DFT results

At the DFT-LDA level, a two-dimensional structure of S3SiZn shows a density of states within about 0.2 eV of the Fermi energy of 0.218 states/eV per atom.
According to DFT (PBEsol), ZrCd2 (I4/mmm) (-1.5% biaxial strain in the (001) plane) has a density of states within about 0.2 eV of the Fermi energy of 0.627 states/eV per atom, an average Fermi velocity of 5.596 10⁵ m/s and an average in-plane stress (tensile positive) of -1.593 GPa.
In experiments on BaSnO3 (Pm-3m), the Poisson's ratio is 0.221 (polycrystal, 95% dense, ultrasonic pulse-echo) and the longitudinal speed of sound is 6150 m/s (cubic perovskite). According to r2SCAN meta-GGA, cubic BaSnO3 (Pm-3m) (remark: doubtful: two programs disagree under PBEsol) has a Poisson's ratio (Hill) of 0.233 and a polycrystalline longitudinal elastic wave velocity vl of 6.418 km/s.
At the AM05 level, Hf2O8SiTi (I-4m2, no. 119) (uniaxially strained by -2.4% along [110]) shows a calculated minimum direct energy gap of 3.747 eV.
At the r2SCAN meta-GGA level, SnTiO3 (Amm2) (remark: doubtful) shows an average Sn-site bond length (first coordination sphere) of 2.181 angstrom.
According to DFT (PBEsol), scrutinyite-type O2Sn (biaxial ε∥ = +2%, (010) plane) has an energy relative to the unstrained structure of 8.478 meV/atom and an average in-plane stress (tensile positive) of 5.893 GPa.
According to GFN1-xTB (tight binding), wurtzite BP has a second-order elastic constant C33 of 417.4 GPa and a second-order elastic constant C44 of 114.1 GPa.
According to DFT (PBEsol), CdF4Zn (Cmmm, no. 65) (-3% strain along [100], no Poisson relaxation) has an energy relative to the unstrained structure of 8.210 meV/atom and a uniaxial stress (tension positive) of -5.982 GPa.
At the DFT (PBEsol) level, OTi3 (P312, no. 149) shows a density of states within about 0.4 eV of the Fermi energy of 0.632 states/eV per atom.
According to MACE-MPA-0 (machine-learned potential), CuMgO2 (P2_1/m, no. 11) has a volume per atom of 10 Å^3/atom.
In the lab, AgBr (Fm-3m) shows an electron mass of 0.29 m_e (polaron). According to r2SCAN meta-GGA, rocksalt AgBr (Fm-3m, no. 225) has an average electron effective mass of 0.22 m₀.
According to DFT (PBE), alpha-CdO4S has a calculated bandgap energy of 3.1 eV.